First-principles data

CsYHgSe₃ in Cmcm, using the r2SCAN-rVV10 relaxed structure
functional: G₀W₀@r2SCAN
theoretical band-gap energy: 2.9 eV
observed: band gap = 2.54 eV (single crystal, (001) face, single-crystal optical absorption)